DFT results

r2SCAN+rVV10 predicts that ZrMo5N6 [C2/m] (on the lattice of ZrTi5N6) has a density of states within about 0.4 eV of the Fermi level of 0.502 states/eV per atom.
PBE+U gives the magnesium cobalt fluoride MgCoF<sub>4</sub> [Cmmm, orthorhombic] a volume of 11.9 Å³ per atom.
GGA-PBEsol gives Ga<sub>3</sub>PAsSb [Cm, monoclinic] an electron effective mass of 0.04 electron masses.
GGA-PBEsol predicts that ordered Ge<sub>0.25</sub>Si<sub>0.75</sub>O<sub>2</sub> [Cmmm, orthorhombic] (strained +1.12% in shear between [010] and [001]) has an energy relative to the unstrained cell of 0.615 meV/atom and a shear stress of 2.141 GPa.
revTPSS predicts that LaSi<sub>2</sub> (lanthanum disilicide) [P4<sub>1</sub>32, cubic] has a density of states within about 0.4 eV of the Fermi level of 0.665 states/eV per atom.
r²SCAN gives the zirconium iron germanide ZrFe<sub>6</sub>Ge<sub>6</sub> [P6/mmm, hexagonal] (magnetic ordering: ferromagnetic) a density of states within about 0.4 eV of the Fermi level of 0.472 states/eV per atom, a spin polarisation near the Fermi level of -20.19 % and a largest spin moment on one atom of 2.520 μB. Measurements on ZrFe6Ge6 (P6/mmm) find an ordered moment of 1.96 μB (for Fe, 2 K, powder neutron diffraction).
GGA-PBEsol gives CsBrF [I4/mmm] (remark: without LO-TO splitting) a highest zone-center phonon of 284 cm⁻¹.
MACE-MPA-0 (machine-learned potential) predicts that intermetallic IrAl<sub>2</sub> [P4/mmm, tetragonal] (+3% isotropic strain within the (001) plane) has a volume of 17.9 Å³ per atom.
r²SCAN predicts that intermetallic MoRu<sub>2</sub>Ni [P-6m2, hexagonal] has a formation energy of 0.16 eV per atom.
r2SCAN+D3(BJ) predicts that ordered AlTe<sub>0.5</sub>Se<sub>0.25</sub>S<sub>0.25</sub> [P3m1, trigonal] has a theoretical smallest direct gap of 1.713 eV.
HSE06 predicts that the gold zinc tin selenide Au<sub>2</sub>ZnSnSe<sub>4</sub> [Aem2, orthorhombic] has a theoretical band gap of 0.00 eV.
GGA-PBE gives the lutetium scandium indium nitride LuScInN<sub>3</sub> [Imm2, orthorhombic] a volume of 12.8 Å³ per atom.